Within HISS, tetragonal AlSnIr2Fe2Ti2 in P-4m2 (-1% strain applied along the [110] axis) is found to have a net magnetic moment of 0.12 μB per atom.

PdAu2AgIn2 in R3m was studied in DFT (PBEsol), where its calculated band gap equals 0.00 eV.

monoclinic CdZnMg4S6 in C2 was studied in hybrid DFT (HSE06), where its mean distance from the S site to its 6 nearest neighbours equals 2.612 Å.

hexagonal Al3Pd2Hf3 in P-62m was studied in r2SCAN+rVV10, where its density of states within about 0.2 eV of the Fermi level equals 0.531 states/eV per atom.

As measured, unstrained FeBiO3 (R3c) has an ordered moment of 3.8 μB (for Fe, approximate). Within hybrid DFT (HSE06), α-FeBiO3 (ε_biax = -1% in the (11-20) plane) is found to have a calculated smallest direct gap of 3.510 eV, a largest spin moment on one atom of 4.061 μB, an energy relative to the unstrained cell of 1.397 meV/atom and a mean in-plane stress, positive in tension of -1.794 GPa.

cubic FeMn2Si in F-43m was studied in SevenNet-l3i5 (machine-learned potential), where its shear modulus (Hill average) equals 67.04 GPa, its Young's modulus (Hill average) equals 183.0 GPa, its elastic constant C11 equals 255.9 GPa, its elastic constant C12 equals 209.8 GPa, its elastic constant C44 equals 131.9 GPa and its Poisson's ratio (Hill average) equals 0.365.

Within DFT-LDA, Rh3Sn4 in R-3m is found to have a density of states within about 0.2 eV of the Fermi level of 0.788 states/eV per atom.

Experimentally, unstrained SnO2 (P42/mnm) has a volume of 11.97 Å³/atom (diffraction). rutile SnO2 in P42/mnm (-0.8% strain applied along the [110] axis) was studied in hybrid DFT (HSE06), where its volume equals 11.9 Å³ per atom.

trigonal Cu2Mg2Ca3As4 in P-3m1 was studied in SCAN (remark: doubtful: it includes the strain energy of another functional's geometry), where its formation energy equals -0.98 eV per atom.

Within DFT (PBEsol), orthorhombic In2STe2 in Imm2 is found to have a formation energy of -0.33 eV per atom.

hübnerite (WMnO4) was studied in SCAN (remark: doubtful), where its mean electron effective mass equals 2.36 electron masses.

Fe6InGe in P4/mmm (on the lattice of Fe6AlGe) was studied in DFT (PBEsol), where its density of states within about 0.2 eV of the Fermi level equals 0.554 states/eV per atom, its spin polarisation near the Fermi level equals -53.66 % and its largest spin moment on one atom equals 2.305 μB.

Within PET-MAD-S 1.6+D3(BJ) (machine-learned potential), tetragonal ordered Mg0.5Cd0.25Zn0.25Te in I-42m (ε_biax = -2% in the (001) plane) is found to have a volume of 31.6 Å³ per atom.

LaGe4C4 in P-6m2 was studied in PBEsol+D3(BJ), where its density of states within about 0.2 eV of the Fermi level equals 0.379 states/eV per atom.

Within DFT (PBEsol), trigonal AcLi2NaP2 in P-3m1 (remark: without LO-TO splitting) is found to have a highest zone-center phonon frequency of 379 cm⁻¹.

tetragonal Cu2SrO2 in I41/amd ((110) plane strained biaxially by +1.5%, remaining dimensions unchanged) was studied in PET-OMAD-S (machine-learned potential), where its energy relative to the unstrained cell equals 4.092 meV/atom and its mean in-plane stress, positive in tension equals 2.960 GPa.